{"formula": "orthorhombic RbAgUS3", "sg": "Cmcm, No. 63", "xc": "r²SCAN", "volume [Å³ per atom]": 26.5, "expt.": "volume 25.76 Å³/atom (153 K, diffraction)"}
{"formula": "rhombohedral Pb2Al3I13", "sg": "R32, No. 155", "xc": "GGA-PBE", "net magnetic moment [μB per atom]": 0.00}